* AlGa3N4 in Pm-3m, No. 221: PBEsol (remark: doubtful) average high-frequency dielectric constant 7.270, zero-frequency electronic refractive index (directional average) 2.696
* Ti2CO6 in C222, No. 21: PBE average high-frequency dielectric constant 3.764
* rock-salt NaBr in Fm-3m: PBE average high-frequency dielectric constant 2.884, zero-frequency electronic refractive index (directional average) 1.698, signed birefringence (nε − nω) 0.000 [observed: electronic permittivity 2.62 (NaCl type), refractive index 1.6412 (at 589.3 nm)]
* Ge2TiSiN4O2 in P1: PBEsol average high-frequency dielectric constant 4.387